First-principles data

* In2AlAs3 (P3m1), -2.4% uniaxial strain along [11-20]: B3LYP calculated smallest direct gap 1.201 eV
* LaScO3 (P6_3/mmc): HSE06 calculated smallest direct gap 5.045 eV [measured: LaScO3 (Pnma): band gap 6.0 eV (onset of optical conductivity)]